{"formula": "CaHBO3", "sg": "P2_1", "xc": "HSE06", "average volume per atom [Å³/atom]": 10.9, "expt.": "CaHBO3 (P21/c): volume = 10.61 Å³/atom (diffraction)"}